First-principles data

AlB2-type scandium diboride was studied in DFT-LDA, where its bulk modulus B equals 212 GPa. Experiment gives ScB2 (P6/mmm) a bulk modulus of 196 GPa (powder, high-pressure X-ray diffraction).

ZrMoN2 [P-6m2] was studied in DFT (PBEsol), where its bulk modulus B equals 304 GPa.